Ni (space group P63/mmc); PET-OMat-S (machine-learned potential); cell volume per atom 10.8 Å3/atom [measured: Ni (Fm-3m): volume = 10.94 Å³/atom (diffraction)]
RhCo4 (space group R-3m), +0.5% uniaxial strain along [0001]; DFT (PBEsol); average strain perpendicular to the loading direction -0.109 %
ReBC (space group P63mc, no. 186); DFT (PBEsol) (remark: doubtful: it includes the strain energy of another functional's geometry); E_form 0.15 eV atom⁻¹
Ga2AlPAs2 (space group P3m1, no. 156), biaxially strained by +0.75% in the (11-20) plane; DFT (PBEsol); electron effective mass 0.06 m_0